Calculated properties

Si3C5, 2D sheet, -1.6% in-plane biaxial strain by MACE-MPA-0+D3(BJ) (machine-learned potential) → energy relative to the unstrained cell 7.242 meV/atom, mean in-plane stress, positive in tension -3.999 N/m
orthorhombic ZnHg4S2Se3 (Imm2, no. 44) by Stillinger-Weber (force field) → bulk modulus 61 GPa
WMoO6 (P4/nmm) by HSE06@PBE → theoretical smallest direct gap 1.811 eV
InSe (I4/mcm), -2% uniaxial strain along [001] by GGA-PBEsol → volume 26.2 Å³/atom
CdZnO2 (Pmc21), +1% uniaxial strain along [001] by GGA-PBE (remark: doubtful: the gap is so narrow that the bands may be crossed or inverted) → theoretical band gap 0.12 eV
hexagonal ReHfS2Se2 (P-6m2, no. 187), in the unit cell of MoReS2Se2 by r²SCAN → density of states within about 0.2 eV of the Fermi level 0.486 states/eV per atom, spin polarisation near the Fermi level 29.04 %, largest spin moment on one atom 0.621 μB
InZr2C MAX phase (P6_3/mmc, no. 194), uniaxial [0001] strain of -3% by WC → density of states within about 0.2 eV of the Fermi level 0.309 states/eV per atom
orthorhombic In5P4As (Imm2, no. 44), +3% [010] uniaxial strain, lateral dimensions fixed by GFN1-xTB (tight binding) → energy relative to the unstrained cell 7.335 meV/atom, uniaxial stress, positive in tension 2.870 GPa
trigonal Zn3HgS3Se (P3m1, no. 156) by mBJ → mean electron effective mass 0.25 m_e
Mo2Nb2S5Se3, 2D sheet by GFN1-xTB (tight binding) → density of states within about 0.2 eV of the Fermi level 0.789 states/eV per atom
orthorhombic CuScSTe (Pmm2, no. 25) by r²SCAN → longest distance from S to its first shell of neighbours 2.437 Å
rhombohedral ScIn3O6 (R3, no. 146), +4.5% [1-100]/[11-20] shear strain by HSE03 → theoretical smallest direct gap 3.309 eV
rhombohedral ZrMg (R-3m, no. 166) by PET-OMat-S (machine-learned potential) (remark: without LO-TO splitting) → highest zone-center phonon frequency 246 cm-1
cubic strontium titanium oxide (Pm-3m, no. 221), uniaxial [001] strain of +2% by GGA-PBE → theoretical smallest direct gap 2.175 eV; vs experimental value: unstrained SrTiO3 (cubic perovskite, Pm-3m): smallest direct gap = 3.77 eV (single crystal, 300 K, spectroscopic ellipsometry)
trigonal Pb3Cd3S5Se (P3m1, no. 156) by r²SCAN → density 5.483 g/cm³, mean distance to the nearest neighbour 2.663 Å, lattice constant a 4.210 Å, lattice constant c 23.64 Å, mean distance from the Pb site to its 4 nearest neighbours 2.888 Å
t-zirconium oxide, biaxially strained by -1.2% in the (001) plane by HSE06@PBE → theoretical band gap 6.15 eV; vs experimental value: unstrained ZrO2 (tetragonal, P42/nmc): band gap = 5.8 eV